Simulation summary

We ran r²SCAN+rVV10 on Sb3S2 (I4/mmm, no. 139) and found that its lowest zone-center optical phonon frequency (negative if imaginary) is -98.24 1/cm.

We ran revTPSS on Ca10MgCd (I4/mmm) (remark: doubtful: it includes the strain energy of another functional's geometry) and found that its mixing energy relative to Ca5Mg and Ca5Cd in the P4/mmm structure is 2.547 meV per atom.

We ran r²SCAN+D3(BJ) on ordered Zr0.75Ti0.25S2 (R-3m, no. 166) and found that its length of lattice vector a is 7.226 Å, its c is 17.84 Å, its mass density is 3.570 g/cc, its mean nearest-neighbour distance is 2.492 Å, its shortest Zr–neighbor distance in the first coordination shell is 2.546 Å and its distance from Zr to its farthest first-shell neighbor is 2.558 Å.

When L12 FeCu3 is calculated with rVV10 (remark: not the ground state), the lowest zone-center optical phonon frequency (negative if imaginary) is 156.2 1/cm.

When Hf2NbRu2Cu intermetallic (P4mm, no. 99) is calculated with PET-OMat-S (machine-learned potential), the Voigt–Reuss–Hill shear modulus is 74.40 GPa, the Young's modulus (Voigt–Reuss–Hill average) is 196.2 GPa, the elastic constant C11 is 293.0 GPa, the elastic constant C12 is 123.4 GPa, the elastic constant C13 is 137.6 GPa and the elastic constant C33 is 244.4 GPa.

When CdPbF6 (R-3) is calculated with G0W0+BSE, the binding energy Eb of the lowest-energy direct exciton is 1.371 eV, the lowest bright exciton energy is 4.943 eV and the n_BSE(589 nm) is 1.571.

When CaHfN2 (I-42d) is calculated with LAK (remark: doubtful: it includes the strain energy of another functional's geometry), the E_f is -1.64 eV/atom.

When ordered Ge0.5Sn0.5S2 (I-4, no. 82) is calculated with r2SCAN, the harmonic mean of the directional hole effective masses is 0.670 mₑ.

When ordered HfS1.5Se0.5 (Pm, no. 6) ((100) biaxial strain, ε = -2.25%) is calculated with r²SCAN+D3(BJ), the average volume per atom is 22.3 A^3/atom.

We ran SevenNet-l3i5 (machine-learned potential) on CaLaCu intermetallic (Cmcm, no. 63) and found that its lowest zone-center optical phonon frequency (negative if imaginary) is 40.84 1/cm.

When Rb5HBr3F (Cm, no. 8) is calculated with RS-DDH, the calculated min. direct gap is 6.346 eV.

When MoSbBi (I4/mmm, no. 139) ((001) biaxial strain, ε = +1.5%) is calculated with r²SCAN+D3(BJ) (remark: doubtful), the density of states N(E) averaged over approximately EF ± 0.2 eV is 0.518 states/eV per atom.

When TiGeSi2O8 (Immm) (-0.8% biaxial strain in the (001) plane) is calculated with r²SCAN+D3(BJ), the low-frequency dielectric constant is 18.9.

We ran r2SCAN on ordered AlAs0.6P0.4 (R3m, no. 160) and found that its mass density is 3.194 g/cc, its mean nearest-neighbour distance is 2.406 Å, its length of lattice vector a is 3.958 Å, its c is 48.48 Å and its mean distance d_avg of the 4 nearest atoms from the P site is 2.397 Å.

We ran HSE12s+SOC on the tungsten cobalt germanide WCoGe (P63mc, no. 186) and found that its density of states N(E) averaged over approximately EF ± 0.2 eV is 0.423 states/eV per atom.

We ran PBEsol on the hafnium vanadium phosphide HfV3P2 (I4mm, no. 107) ((110) biaxial strain, ε = +0.75%) and found that its lowest zone-center optical phonon frequency (negative if imaginary) is 121.8 1/cm.

We ran HSE06 on ZnGa4P4S (R3m, no. 160) and found that its lowest zone-center optical phonon frequency (negative if imaginary) is 57.43 1/cm.

When the calcium vanadium oxide Ca3VO4 (P2/c, no. 13) is calculated with WC (remark: doubtful: it includes the strain energy of another functional's geometry), the E_f is -2.83 eV/atom.

When Ga2GeTe (I-42d, no. 122) is calculated with r2SCAN, the mass density is 5.317 g/cc, the mean nearest-neighbour distance is 2.515 Å, the length of lattice vector a is 5.962 Å, the c is 11.94 Å and the Ge–neighbour distance averaged over the 4 closest atoms is 2.439 Å.

We ran AM05 on the barium calcium oxide Ba3Ca4O7 (Immm, no. 71) and found that its calculated energy band gap is 2.26 eV.

When MgTiCu4 intermetallic (F-43m, no. 216) is calculated with r²SCAN-L, the density of states N(E) averaged over approximately EF ± 0.2 eV is 0.566 states/eV per atom.

When V6CN2 (P312, no. 149) is calculated with r2SCAN, the density of states N(E) averaged over approximately EF ± 0.2 eV is 0.466 states/eV per atom.

When GeSnSSe (Cm) is calculated with vdW-DF-cx, the E_f is -0.50 eV/atom.

We ran r2SCAN on the niobium antimonide Nb3Sb (Pm-3n, no. 223) (remark: without LO-TO splitting) and found that its highest optical phonon frequency at Γ is 243 1/cm. When it is measured, the highest zone-centre phonon is 257 cm⁻¹ (single crystal, 283 K, Raman scattering).